Ge2VSbTe5 in P3m1, no. 156 was studied in LDA, where its net magnetization equals 0.23 Bohr magnetons per atom. Within PBEsol, YScGaN3 (yttrium scandium gallium nitride) in Imm2, no. 44 is found to have a m_e* of 0.34 m₀. Within PBE, ordered SrTi0.5Hf0.5O3 in P4/mmm, no. 123 (under an applied pressure of 3 GPa) is found to have a mean atomic volume of 13.0 Å3/atom. Fe6Co5Ni in Cmmm (+1% biaxial strain in the (001) plane, other dimensions held) was studied in r2SCAN, where its calculated bandgap energy equals 0.00 eV. Within MACE-MPA-0 (machine-learned potential), Pb3Si3N8 in P-6 is found to have a lowest zone-centre optic mode frequency (negative when imaginary) of -97.54 cm-1. η-Sn4Au in Ccce, no. 68 was studied in PBE+rVV10L (remark: doubtful: it includes the strain energy of another functional's geometry), where its heat of formation equals -0.12 eV atom⁻¹. In experiments on Sn4Au (η, PtSn4 type, Aea2), the formation enthalpy is -39.5 kJ/mol. chalcopyrite InCuS2 in I-42d, no. 122 ((100) in-plane biaxial strain of -3%, no out-of-plane cell relaxation) was studied in PBE (remark: doubtful: the gap is so narrow that the bands may be crossed or inverted), where its calculated direct band gap equals 0.113 eV. Measurements on unstrained InCuS2 (tetragonal, I-42d) find a band gap of 1.5 eV (direct). Within r2SCAN, Zr3Al3C5 in P63/mmc (at 6 GPa) is found to have a relative volume change of -2.723 %. Within PBEsol, intermetallic NbRu2Co in P4/mmm, no. 123 is found to have a mean atomic volume of 13.4 Å3/atom. Within SCAN, Ti2NbVS8 (titanium niobium vanadium sulfide) in Pmmm, no. 47 (strained +3% in shear between [010] and [100]) is found to have a N(E) within ~0.4 eV of E_F of 0.368 states/eV per atom, an electron spin polarization in an energy window around E_F of 50.41 % and a maximum site-projected spin moment of 1.424 Bohr magnetons. Within MACE-MPA-0 (machine-learned potential), DyAuGe (dysprosium gold germanide) in P63mc, no. 186 is found to have a mean atomic volume of 21.1 Å3/atom. In the lab, it shows a volume of 20.46 Å³/atom (diffraction). Hf2N2S in P63/mmc, no. 194 was studied in SevenNet-l3i5 (machine-learned potential) (remark: without LO-TO splitting), where its ω_max(Γ) equals 634 cm-1.